Calculated properties

Bi2O2S in Pnnm, interstitial H by the study of a defect (r2SCAN, against HSE06's band edges) → defect formation energy at mid-gap under the most favorable growth conditions 0.39 eV
ZrZnAl2 in P4/mmm by r2SCAN → crystal density 5.23 g/cm^3, decomposition energy ΔEd (compound minus competing phases) -15 meV/atom, cohesive energy per atom 4.10 eV/atom, density of states at the Fermi energy 0.23 per eV per atom
Ba3ZnO4 in R-3c by HSE06 → theoretical direct gap Eg^dir 3.54 eV, theoretical band gap in the presence of spin-orbit coupling 3.45 eV
Zr3GeAs5 in Pm by r2SCAN → shear modulus of elasticity 78 GPa, Young's modulus E 192 GPa
Fe3Sb2O4Br4 in Cmce by r2SCAN+rVV10 → average volume per atom 21.3 Å^3/atom; vs lab value: volume = 21.85 Å³/atom (293 K, diffraction)
CaAl2Si2-type BaMg2As2 in P-3m1 by r2SCAN → crystal density 4.13 g/cm^3, decomposition energy ΔEd (compound minus competing phases) -123 meV/atom, cohesive energy per atom 3.39 eV/atom
SrGaAs in Pnma by r2SCAN → theoretical band gap 0.00 eV
La5Ge3N in I4/mcm by r2SCAN+rVV10 → crystal density 6.29 g/cm^3, decomposition energy ΔEd (compound minus competing phases) 29 meV/atom, cohesive energy per atom 5.32 eV/atom, density of states at the Fermi energy 0.11 per eV per atom